CaMgH2N2 in Pnnm, orthorhombic | PET-OMat-S (machine-learned potential) | mean atomic volume 9.6 A^3/atom
ordered AlP0.5As0.5 in Pmc2_1, orthorhombic, P = 4 GPa | PBEsol | mean atomic volume 20.7 A^3/atom
zinc indium selenide in P-42m, tetragonal, +2% isotropic strain within the (001) plane | HSE06 | mean atomic volume 28.1 A^3/atom; vs expt.: unstrained ZnIn2Se4 (I-4): volume 26.60 Å³/atom (diffraction)
Y2RuNiZn in Imm2, orthorhombic, +2% isotropic strain within the (001) plane | MACE-MPA-0 (machine-learned potential) | mean atomic volume 20.0 A^3/atom
YScAu2Ge2 in P3m1, trigonal | rev-vdW-DF2 | mean atomic volume 19.8 A^3/atom
Cd4SeO3 in P-43m | PET-OMat-S (machine-learned potential) | mean atomic volume 19.7 A^3/atom
trigonal yttrium oxyfluoride | HSE06 | mean atomic volume 13.1 A^3/atom; vs expt.: volume 13.10 Å³/atom (diffraction)
Ca2SnTe3 in Immm, orthorhombic, uniaxial [010] strain of -1% | LDA | mean atomic volume 30.4 A^3/atom
Y3Sc2Ga2N7 in I4/mmm, tetragonal | r2SCAN+D3(BJ) | mean atomic volume 12.4 A^3/atom
TiB3 in C2/m, monoclinic | r²SCAN | mean atomic volume 8.5 A^3/atom
Ga3AlPAs3 in P3m1, trigonal, -1% isotropic strain within the (0001) plane | GFN1-xTB (tight binding) | mean atomic volume 22.6 A^3/atom
V8Au in I4/mmm, tetragonal, +2% isotropic strain within the (001) plane | HSE12 | mean atomic volume 13.6 A^3/atom